Benchmark for Li2Sr6Cr2ON8 (P-1)

### Volume
| source | value | notes |
|---|---|---|
| r²SCAN | 15.06 Å³/atom | calculated |
| experiment | 15.15 Å³/atom | diffraction |